First-principles data

Bismuth substituting for lead in a sheet of PbFI (+1.5% in-plane biaxial strain, 1 in 8 substituted) was studied in PW91 (remark: doubtful), where its electron affinity equals 4.6 eV. Within r2SCAN, a neutral titanium vacancy defect (site 2 of 2) in Ti₄HgPbC₂ (P-6m2) (supercell of 32 atoms) is found to have a density of states within about 0.4 eV of the Fermi level of 0.506 states/eV per atom. N substituting for O (site 5 of 5) in NbVO5 (Cc) (10% N) was studied in HSE06, where its calculated gap between filled and empty levels equals 1.442 eV, its net spin moment of the cell equals 1 μB and its largest spin moment on one atom equals 0.564 μB. ordered Sr₀.₅Ca₀.₅O (R-3m) was studied in r2SCAN, where its lattice constant a equals 3.526 Å and its lattice constant c equals 17.33 Å. NaCuSe (P4/nmm) was studied in MACE-MPA-0 (machine-learned potential), where its volume equals 19 Å³/atom. In experiments on it, the volume is 19.11 Å³/atom (diffraction). The (100) surface of LaPdGa3 (I-4m2) (6.3 Å film) was studied in LDA, where its mean distance to the nearest neighbour equals 2.605 Å, its distance between the film's outermost nuclei equals 4.879 Å and its shortest distance between two atoms equals 2.409 Å. Within PBE, Na₆SbBi (P-6m2) is found to have a volume of 31 Å³/atom. Within PBE, a neutral selenium vacancy defect in rock-salt LaSe (supercell of 32 atoms) is found to have a density of states within about 0.4 eV of the Fermi level of 0.651 states/eV per atom. The (010) surface of Hg₄S₂SeTe (Cm) (4.3 Å thick) was studied in PBEsol, where its ionization energy equals 5.3 eV. The (001) surface of B11 ZrAg (6.5 Å thick) was studied in LDA, where its density of states within about 0.2 eV of the Fermi level equals 2.065 states/eV per atom. The (100) surface of YNi2Si2 (I4/mmm) (5.9 Å film) was studied in PBEsol (remark: doubtful), where its density of states within about 0.2 eV of the Fermi level equals 0.634 states/eV per atom. Within PBEsol, neutral interstitial barium in Ba₂As₂Se₅ (P2₁) (supercell size: 36 atoms, reference: pure elements) (remark: doubtful: it includes the strain energy of another functional's geometry) is found to have a defect formation energy of -1.7 eV.